Calculated properties

## Mo3VSe8 [Pmm2]
rVV10 results
volume: 21.1 Å³ per atom

## C4H5N3O2 [P1]
PBEsol+D3(BJ) results
volume: 9.2 Å³ per atom
experiment: volume 9.69 Å³/atom (105 K, diffraction)

## Ag3CuSe2 [R32], -0.5% biaxial strain in the (11-20) plane
DFT-LDA results
volume: 19.5 Å³ per atom

## InSb (indium(III) antimonide) [Cmcm], +2% (100) biaxial strain
DFT-LDA results
volume: 28.0 Å³ per atom
experiment: unstrained InSb (F-43m): volume 33.85 Å³/atom (diffraction)

## Y2SeO6 [I-42m], -1% biaxial strain in the (110) plane
DFT (PBEsol) results
volume: 13.1 Å³ per atom

## Na2ZrF6 (disodium hexafluorozirconate) [P-31m]
DFT (PBEsol) results
volume: 14.0 Å³ per atom
experiment: Na2ZrF6 (P21/c): volume 13.34 Å³/atom (diffraction)

## IrCu4Ag [P3m1]
optB86b-vdW results
volume: 13.3 Å³ per atom

## Ni3Au2Zn3 [P-4m2], -0.75% uniaxial strain along [001]
revTPSS results
volume: 12.8 Å³ per atom

## Ti6InSn [Pmm2]
PET-OMAD-S (machine-learned potential) results
volume: 17.4 Å³ per atom

## thortveitite-type indium disilicate
hybrid DFT (HSE06) results
volume: 12.0 Å³ per atom
experiment: volume 11.89 Å³/atom (300 K, diffraction)

## Mg5Be2Se3Te4 [R3m]
PET-OMat-S+D3(BJ) (machine-learned potential) results
volume: 26.6 Å³ per atom

## Cu4SiGeTe6 [Cm], -0.8% biaxial strain in the (100) plane
DFT (PBEsol) results
volume: 25.5 Å³ per atom

## Ag2PbSiSe2Te2 [C2]
DFT (PBEsol) results
volume: 27.1 Å³ per atom

## fluorite-type AuIn2
PET-MAD-S 1.6 (machine-learned potential) results
volume: 23.7 Å³ per atom
experiment: volume 22.91 Å³/atom (diffraction)

## Mn5FeC2 [Pmn21], under an applied pressure of 2 GPa
DFT (r2SCAN) results
volume: 8.8 Å³ per atom

## Y5Mo2O12 [C2/m]
DFT (r2SCAN) results
volume: 13.2 Å³ per atom
experiment: volume 13.10 Å³/atom (diffraction)

## hexagonal Mn3Ge, +1.5% axial strain in the [0001] direction
MACE-MPA-0 (machine-learned potential) results
volume: 12.0 Å³ per atom

## LiGaO2 [R-3m]
optB88-vdW results
volume: 11.3 Å³ per atom
experiment: LiGaO2 (Pna21): volume 10.75 Å³/atom (diffraction)

## ordered Sn0.25Ge0.5Si0.25C [Aem2]
DFT (r2SCAN) results
volume: 12.4 Å³ per atom

## Ti3C2Si [P63/mmc]
HSEsol results
volume: 11.6 Å³ per atom
experiment: volume 12.06 Å³/atom (diffraction)

## CrPt5 [P4/mmm], +1% (001) biaxial strain
WC results
volume: 14.7 Å³ per atom

## Ti2NiCd5 [I4/mmm]
HISS results
volume: 18.1 Å³ per atom

## Zr3Ti3Sn2Si [P-62m]
PET-OMat-S (machine-learned potential) results
volume: 20.0 Å³ per atom

## silicon-III
DFT-LDA results
volume: 17.7 Å³ per atom
experiment: volume 18.26 Å³/atom (diffraction)